mBJ predicts that SnSi4C5 (Cm) has a theoretical widest DOS gap near the Fermi level EF of 1.754 eV and a theoretical electronic gap between occupied and empty levels of 1.754 eV.
HSE03 predicts that a neutral O vacancy (site 2 of 2) in Ti2VO6 (P42/mnm) (36-atom cell) (remark: doubtful) has a theoretical widest DOS gap near the Fermi level EF of 0.884 eV.
DFT-HSE06 predicts that Ga substituting for Si in Ba3Fe3Si2NbO14 (P321) (1 in 4) (remark: not the ground state) has a theoretical widest DOS gap near the Fermi level EF of 2.797 eV, a theoretical electronic gap between occupied and empty levels of 0.206 eV, a cell spin magnetic moment of 29 μ_B and a maximum atom-resolved spin moment of 3.991 μ_B.
DD-r2SCANH predicts that scandium at the strontium position in Sr6TiO8 (Fm-3m) (1 in 12) (remark: doubtful: the run may have ended in a false, metastable or unconverged electronic or spin state) has a theoretical widest DOS gap near the Fermi level EF of 5.262 eV, a theoretical electronic gap between occupied and empty levels of 0.000 eV, a cell spin magnetic moment of 0.000 μ_B and a maximum atom-resolved spin moment of 0.134 μ_B.
DFT-HSE06 predicts that sodium at the copper position (site 1 of 2) in kesterite-type Cu2ZnGeS4 (1 in 10) has a theoretical widest DOS gap near the Fermi level EF of 2.036 eV and a theoretical electronic gap between occupied and empty levels of 2.036 eV. As measured, undoped Cu2ZnGeS4 (I-4) has a band gap of 2.25 eV (single crystal, spectroscopic ellipsometry at room temperature).
DFT-r2SCAN predicts that In substituting for Sc in delafossite ScCuO2 (R-3m) (14.3% In) has a theoretical widest DOS gap near the Fermi level EF of 2.459 eV and a theoretical electronic gap between occupied and empty levels of 2.459 eV. When undoped ScCuO2 (3-layer polytype, R-3m) is measured, the optical gap is 3.88 eV (powder, UV-vis absorption spectra).
TASK gives the neutral cadmium vacancy (site 2 of 2) in MgCd3Te4 (I-42m) (32-atom cell) a theoretical widest DOS gap near the Fermi level EF of 2.548 eV and a theoretical electronic gap between occupied and empty levels of 0.000 eV.
vdW-DF-cx gives magnesium at the cadmium position in CdSiP2 (I-42d) (1 in 8) a theoretical widest DOS gap near the Fermi level EF of 1.307 eV and a theoretical electronic gap between occupied and empty levels of 1.307 eV. Measurements on undoped CdSiP2 (chalcopyrite, I-42d) find a band gap of 2.2 eV (0 K).
DFT-PBEsol gives hafnium at the gallium position in Ga2Te5 (I4/m) (1 in 8) a theoretical widest DOS gap near the Fermi level EF of 0.564 eV and a theoretical electronic gap between occupied and empty levels of 0.000 eV. Measurements on Ga2Te5 (I4/m) find a smallest direct gap of 1.36 eV (film, optical absorption corrected for scattering).
EV93 gives silicon at the gallium position (site 1 of 3) in Sc2In3Ga3N8 (P3m1) (1 in 12) a theoretical widest DOS gap near the Fermi level EF of 0.862 eV and a theoretical electronic gap between occupied and empty levels of 0.000 eV.
HISS predicts that nitrogen at the oxygen position (site 1 of 3) in FeSeO4 (Pmn2_1) (12.5% N) (remark: not the ground state; doubtful) has a theoretical widest DOS gap near the Fermi level EF of 3.221 eV.
DFT-HSE06 predicts that germanium at the nitrogen position (next to 3 Ca, 2 Hf and 1 Zr) in Ca3HfZr2N6 (C2/m) (1 in 18) has a theoretical widest DOS gap near the Fermi level EF of 0.680 eV and a theoretical electronic gap between occupied and empty levels of 0.000 eV.